DFT results

We ran r2SCAN+rVV10 on rhombohedral EuSrPBr (R3m) and found that its cell volume per atom is 30 Å^3/atom.
When monoclinic dicesium lithium hexacyanochromate(III) (P2$_1$/c) is calculated with DFT-r2SCAN, the cell volume per atom is 19 Å^3/atom. Experiment gives it a volume of 19.45 Å³/atom (diffraction).